PBE gives ordered InP0.5As0.5 (space group R3m, rhombohedral) (remark: doubtful: it includes the strain energy of another functional's geometry) an E_f of -0.2 eV/atom.
PET-MAD-S 1.6 (machine-learned potential) gives LiAgSb2F12 (space group R-3m, rhombohedral) (at 5 GPa) a volume of 15 A^3/atom.
PBEsol predicts that Zn2AgAu (space group Fm-3m, cubic) (+2.4% biaxial strain in the (001) plane, other dimensions held) has a computed band gap of 0.0 eV.
PBEsol predicts that ordered Hf0.5Ti0.5VO4 (space group C222, orthorhombic) (-1% biaxial strain in the (010) plane) has an electronic density of states near the Fermi level (within about 0.4 eV) of 0.424 states/eV per atom, a spin polarization ratio near the Fermi energy of 89.38 %, a maximum site-projected spin moment of 0.960 μ_B, a strain energy per atom of 2.285 meV atom⁻¹ and a direction-averaged in-plane stress σ_ip (positive for tension) of -2.956 GPa.
PET-OMAD-S (machine-learned potential) gives Sn2RuPdLa (space group I-4m2, tetragonal) (-0.8% uniaxial strain along [001]) a volume of 22 A^3/atom.
PBE predicts that a sheet of ScGe2SbS5 (-2% uniaxial strain along a shortest lattice vector) has a strain energy per atom of 0.576 meV atom⁻¹ and a σ_2D (uniaxial, tensile positive) of -2.180 N/m.
PBE+D3(BJ) predicts that BiS2 (space group C2/m) (+2% biaxial strain in the (001) plane, other dimensions held) has a strain energy per atom of 7.210 meV atom⁻¹ and a direction-averaged in-plane stress σ_ip (positive for tension) of 2.456 GPa.
SevenNet-0 (machine-learned potential) gives CsIF2 (space group R-3m) an E_f of -1.8 eV/atom.
LDA (VWN) gives BaHI (space group P4/nmm, tetragonal) (+1.12% shear strain between [100] and [001]) an effective mass of electrons of 0.45 m_0.
HSE06 predicts that ordered InP0.75As0.25 (space group Amm2, orthorhombic) has a computed minimum direct band gap of 0.955 eV.
LDA gives TaRbCs2O8 (space group I-42m, tetragonal) (+1% biaxial strain in the (001) plane) (remark: doubtful) a directionally averaged hole effective mass (harmonic mean) of 5.772 m_0.
PBE gives SnGe2Te3 (space group Cm, monoclinic) a shortest center-to-vertex distance in the Te coordination polyhedron of 2.851 angstrom and a first-shell Te bond distance (max.) of 3.410 angstrom.
GW (G0W0@PBE) predicts that GaNbO4 (space group P-4m2) has a computed band gap of 3.6 eV.
LDA (VWN) gives V3S4Se2 (space group P-3m1, trigonal) (+1.5% uniaxial strain along [11-20]) a computed band gap of 0.0 eV.
PBEsol predicts that TaRb3O8 (space group I-42m, tetragonal) (on the lattice of K3TaO8) has a computed minimum direct band gap of 3.530 eV.
r2SCAN+SOC predicts that Rh2Th (space group P6_3/mmc, hexagonal) (at 1.5 GPa) has a volume of 19 A^3/atom. Experimentally, Rh2Th (P63/mmc) at ambient pressure has a volume of 18.09 Å³/atom (diffraction).
rev-vdW-DF2 predicts that Bi2Te3-type In2Te3 has a density of states at the Fermi level of 0.247 states/eV per atom.
r2SCAN predicts that ordered Ba0.5Sr0.5RuO3 (space group Amm2, orthorhombic) (remark: doubtful) has a density of states at the Fermi level of 0.416 states/eV per atom, a spin polarization ratio near the Fermi energy of -3.56 % and a maximum site-projected spin moment of 0.930 μ_B.
MACE-MPA-0 (machine-learned potential) gives PdNi2Co (space group P3m1, trigonal) a shear modulus (VRH average) of 81.26 GPa, a Young's modulus (Voigt–Reuss–Hill average) of 213.9 GPa, a c11 of 325.4 GPa, a c12 of 162.8 GPa, a c13 of 112.3 GPa and a c33 of 324.9 GPa.
LDA gives a 2D sheet of HfSSe (+1.6% biaxial strain in its plane) an ionization potential of 6.0 eV.
PBE gives AlY2Pd3I2 (space group I-4m2, tetragonal) an electronic density of states near the Fermi level (within about 0.2 eV) of 0.397 states/eV per atom.
r2SCAN predicts that Ta2MoC3 (space group C2/m) has a shortest center-to-vertex distance in the Ta coordination polyhedron of 2.184 angstrom and a first-shell Ta bond distance (max.) of 2.262 angstrom.
PBE predicts that ordered Ga0.5Al0.5Sb (space group Pmc2_1, orthorhombic) (+1.8% shear strain between [100] and [010]) has a computed band gap of 0.3 eV.
SevenNet-0 (machine-learned potential) gives AuCaAs (space group P6_3/mmc, hexagonal) a shear modulus (VRH average) of 12.62 GPa, a Young's modulus (Voigt–Reuss–Hill average) of 35.27 GPa, a c11 of 105.2 GPa, a c12 of 87.39 GPa, a c13 of 34.66 GPa and a c33 of 54.74 GPa.